Calculated properties

RuPtS$_4$ (Cmmm) / PBEsol / a-axis lattice constant 7.506 angstrom / b 7.556 angstrom / length of lattice vector c 3.711 angstrom / crystallographic density D$_x$ 6.697 g/cm³ / average nearest-neighbor distance 2.318 angstrom
ordered In$_{0.25}$Al$_{0.75}$N (P3m1), +1% biaxial strain in the (0001) plane / PBEsol / a-axis lattice constant 3.239 angstrom / length of lattice vector c 20.80 angstrom / crystallographic density D$_x$ 4.425 g/cm³ / average nearest-neighbor distance 1.918 angstrom / minimum first-shell coordination distance d$_{min}$ of Al 1.877 angstrom / maximum first-shell bond length around aluminum 1.951 angstrom
iron monoantimonide (FeSb) (P6$_3$/mmc), no spin / PBE / a-axis lattice constant 3.964 angstrom / length of lattice vector c 5.026 angstrom / crystallographic density D$_x$ 8.626 g/cm³ / average nearest-neighbor distance 2.562 angstrom [observed: FeSb (NiAs type, P63/mmc): a = 4.072, c = 5.14 Å; FeSb (hexagonal, P63/mmc): density 8.05 g/cm³ (X-ray diffraction)]
FeCo$_2$NiB$_2$ (Cm), -2% biaxial strain in the (010) plane / PBEsol / a-axis lattice constant 6.790 angstrom / b 4.266 angstrom / length of lattice vector c 4.839 angstrom / crystallographic density D$_x$ 8.441 g/cm³ / average nearest-neighbor distance 2.080 angstrom / minimum first-shell coordination distance d$_{min}$ of B 2.069 angstrom
HoNi4S7 (Pmmn) / PBE / a-axis lattice constant 4.393 angstrom / b 16.01 angstrom / length of lattice vector c 5.824 angstrom
ordered InGa$_{0.5}$Al$_{0.5}$O$_3$ (P$\bar{6}$m2), +2.4% biaxial strain in the (0001) plane / PBEsol / a-axis lattice constant 3.373 angstrom / length of lattice vector c 11.72 angstrom / crystallographic density D$_x$ 6.077 g/cm³ / average nearest-neighbor distance 1.970 angstrom / minimum first-shell coordination distance d$_{min}$ of In 2.201 angstrom / maximum first-shell bond length around indium 2.202 angstrom
NiAgCu2In2 (P-6m2), at 4.5 GPa / PBE / a-axis lattice constant 4.475 angstrom / length of lattice vector c 5.410 angstrom / crystallographic density D$_x$ 9.261 g/cm³ / average nearest-neighbor distance 2.583 angstrom / minimum first-shell coordination distance d$_{min}$ of Cu 2.582 angstrom / maximum first-shell bond length around copper 2.945 angstrom
stannite Cu$_2$ZnGeTe$_4$ / PBEsol / a-axis lattice constant 5.990 angstrom / length of lattice vector c 11.86 angstrom / crystallographic density D$_x$ 6.054 g/cm³ / average nearest-neighbor distance 2.556 angstrom / minimum first-shell coordination distance d$_{min}$ of Te 2.526 angstrom / maximum first-shell bond length around tellurium 2.646 angstrom [observed: a = 5.99 Å (powder), density 6.067 g/cm³ (stannite, 300 K, X-ray)]
TaWMo$_2$N$_4$ (P3m1), -1% uniaxial strain along [0001] / PBEsol / a-axis lattice constant 2.853 angstrom / length of lattice vector c 11.34 angstrom / crystallographic density D$_x$ 12.73 g/cm³ / average nearest-neighbor distance 2.148 angstrom / minimum first-shell coordination distance d$_{min}$ of N 2.122 angstrom / maximum first-shell bond length around nitrogen 2.247 angstrom
Li2Cr3TeO8 (R-3m) / PBEsol / a-axis lattice constant 5.872 angstrom / length of lattice vector c 15.16 angstrom / crystallographic density D$_x$ 4.683 g/cm³ / average nearest-neighbor distance 1.991 angstrom
GeSi$_2$O$_6$ (C2), +2% uniaxial strain along [100] / PBE / a-axis lattice constant 8.982 angstrom / b 4.985 angstrom / length of lattice vector c 5.547 angstrom / crystallographic density D$_x$ 3.006 g/cm³ / average nearest-neighbor distance 1.645 angstrom / minimum first-shell coordination distance d$_{min}$ of Ge 1.756 angstrom
ordered Hf$_{0.25}$Ti$_{0.75}$O$_2$ (Cm) / PBE / a-axis lattice constant 12.53 angstrom / b 3.826 angstrom / length of lattice vector c 6.718 angstrom / crystallographic density D$_x$ 4.849 g/cm³ / average nearest-neighbor distance 1.882 angstrom / lattice parameter β (conventional cell) 106.9 deg
cubic CaZrO3 (Pm-3m), at 6 GPa / r2SCAN / a-axis lattice constant 4.067 angstrom / crystallographic density D$_x$ 4.427 g/cm³ / average nearest-neighbor distance 2.202 angstrom / minimum first-shell coordination distance d$_{min}$ of Zr 2.033 angstrom / maximum first-shell bond length around zirconium 2.033 angstrom / ΔV/V$_0$ -3.265 % [observed: CaZrO3 (Pm-3m) at ambient pressure: a = 4.02 Å (diffraction); CaZrO3 (perovskite type, Pnma) at ambient pressure: density 4.621 g/cm³ (X-ray cell volume)]
Tb$_{10}$Ru$_3$Fe$_3$Ga$_4$ (R3) / PBE / a-axis lattice constant 13.47 angstrom / length of lattice vector c 8.241 angstrom
ordered In$_{0.5}$Al$_{0.5}$N (P3m1) / PBE / a-axis lattice constant 3.337 angstrom / length of lattice vector c 5.507 angstrom / crystallographic density D$_x$ 5.310 g/cm³ / average nearest-neighbor distance 1.969 angstrom / minimum first-shell coordination distance d$_{min}$ of N 1.879 angstrom / maximum first-shell bond length around nitrogen 2.205 angstrom
Cs4SeS4 (P-43m), +1.5% biaxial strain in the (111) plane / PBEsol / a-axis lattice constant 6.953 angstrom / crystallographic density D$_x$ 3.651 g/cm³ / average nearest-neighbor distance 2.874 angstrom / minimum first-shell coordination distance d$_{min}$ of Cs 3.439 angstrom / maximum first-shell bond length around cesium 3.697 angstrom / strain component in the direction normal to (111) -1.424 %
ordered Ba$_{0.5}$Ca$_{0.5}$ZrO$_3$ (Cmmm) / r2SCAN / a-axis lattice constant 8.157 angstrom / b 8.289 angstrom / length of lattice vector c 4.184 angstrom / crystallographic density D$_x$ 5.351 g/cm³ / average nearest-neighbor distance 2.204 angstrom
Ga$_5$AlN$_6$ (P31m) / PBEsol / a-axis lattice constant 5.492 angstrom / length of lattice vector c 5.159 angstrom / crystallographic density D$_x$ 5.664 g/cm³ / average nearest-neighbor distance 1.923 angstrom
columbite titanium(IV) oxide, +1.2% biaxial strain in the (010) plane / PBEsol / a-axis lattice constant 4.596 angstrom / b 5.432 angstrom / length of lattice vector c 4.944 angstrom / crystallographic density D$_x$ 4.298 g/cm³ / average nearest-neighbor distance 1.881 angstrom / minimum first-shell coordination distance d$_{min}$ of Ti 1.881 angstrom [observed: TiO2 (Pbcn): a = 4.531, b = 5.501, c = 4.906 Å (powder, on the paper's own axes); unstrained TiO2 (α-PbO2 type, orthorhombic, Pbcn): density 4350 kg/m³, or 4.35 g/cm³ (theoretical (X-ray) density)]
Ag$_5$CdSn$_2$ (Pmm2), +2% uniaxial strain along [100] / PBEsol / a-axis lattice constant 4.838 angstrom / b 6.020 angstrom / length of lattice vector c 5.168 angstrom / crystallographic density D$_x$ 9.810 g/cm³ / average nearest-neighbor distance 2.924 angstrom / minimum first-shell coordination distance d$_{min}$ of Cd 2.901 angstrom
TiSnS$_2$Se$_2$ (P3m1) / PBE+D3(BJ) / a-axis lattice constant 3.604 angstrom / length of lattice vector c 11.71 angstrom / crystallographic density D$_x$ 4.897 g/cm³ / average nearest-neighbor distance 2.545 angstrom
Ca$_2$VOF$_6$ (Cc) / PBE+U / a-axis lattice constant 11.30 angstrom / b 8.736 angstrom / length of lattice vector c 6.971 angstrom / lattice parameter β (conventional cell) 123.3 deg
Sn$_2$HfGeSi$_2$N$_8$ (Pm), -1.6% biaxial strain in the (001) plane / LDA / a-axis lattice constant 8.027 angstrom / b 3.100 angstrom / length of lattice vector c 8.252 angstrom / crystallographic density D$_x$ 5.968 g/cm³ / average nearest-neighbor distance 1.821 angstrom / minimum first-shell coordination distance d$_{min}$ of Ge 1.800 angstrom
NaInTe$_2$ (I4/mcm), at 1 GPa / r2SCAN / a-axis lattice constant 8.246 angstrom / length of lattice vector c 7.182 angstrom / crystallographic density D$_x$ 5.345 g/cm³ / average nearest-neighbor distance 2.988 angstrom [observed: NaInTe2 (I4/mcm) at ambient pressure: a = 8.33 Å]
FeCo2IrAl8 (P4/mmm), at 4 GPa / PBEsol / a-axis lattice constant 5.619 angstrom / length of lattice vector c 5.629 angstrom / crystallographic density D$_x$ 5.435 g/cm³ / average nearest-neighbor distance 2.422 angstrom / ⟨d$_{NN}$⟩ (Ir site, 8-fold coordination) 2.493 angstrom
Pt3Cu (Pmmm), at 10 GPa / PBE / a-axis lattice constant 2.732 angstrom / b 3.846 angstrom / length of lattice vector c 5.425 angstrom / crystallographic density D$_x$ 18.90 g/cm³ / average nearest-neighbor distance 2.673 angstrom / minimum first-shell coordination distance d$_{min}$ of Cu 2.703 angstrom
SbAgSn2Al2 (P-6m2), at 3 GPa / PBE / a-axis lattice constant 4.909 angstrom / length of lattice vector c 6.317 angstrom / crystallographic density D$_x$ 6.562 g/cm³ / average nearest-neighbor distance 2.879 angstrom / minimum first-shell coordination distance d$_{min}$ of Sb 2.834 angstrom / maximum first-shell bond length around antimony 3.292 angstrom
LiTmV$_2$O$_6$ (C2/c) / PBE+U / a-axis lattice constant 10.15 angstrom / b 8.409 angstrom / length of lattice vector c 5.266 angstrom / lattice parameter β (conventional cell) 93.90 deg
PdSe (P42/m), -3% biaxial strain in the (001) plane / PBE / a-axis lattice constant 6.633 angstrom / length of lattice vector c 7.234 angstrom / crystallographic density D$_x$ 7.739 g/cm³ / average nearest-neighbor distance 2.454 angstrom / minimum first-shell coordination distance d$_{min}$ of Pd 2.447 angstrom / maximum first-shell bond length around palladium 2.481 angstrom [observed: unstrained PdSe (B34, P42/m): a = 6.73, c = 6.91 Å; unstrained PdSe (P42/m): density 7.8 g/cm³]
Co$_3$NiGe$_4$ (R3) / PBEsol / a-axis lattice constant 6.478 angstrom / length of lattice vector c 7.963 angstrom / crystallographic density D$_x$ 9.055 g/cm³ / average nearest-neighbor distance 2.369 angstrom / minimum first-shell coordination distance d$_{min}$ of Co 2.362 angstrom / maximum first-shell bond length around cobalt 2.844 angstrom
YLuRu$_6$C$_4$ (P6/mmm), +1.5% biaxial strain in the (0001) plane / r2SCAN / a-axis lattice constant 5.530 angstrom / length of lattice vector c 5.760 angstrom / crystallographic density D$_x$ 9.998 g/cm³ / average nearest-neighbor distance 2.268 angstrom / minimum first-shell coordination distance d$_{min}$ of Ru 2.142 angstrom / maximum first-shell bond length around ruthenium 2.157 angstrom
cubic perovskite barium ruthenium trioxide (Pm$\bar{3}$m) / PBEsol / a-axis lattice constant 3.971 angstrom / crystallographic density D$_x$ 7.594 g/cm³ / average nearest-neighbor distance 2.150 angstrom / minimum first-shell coordination distance d$_{min}$ of Ru 1.986 angstrom / maximum first-shell bond length around ruthenium 1.986 angstrom [observed: a = 4.006 Å (powder X-ray diffraction)]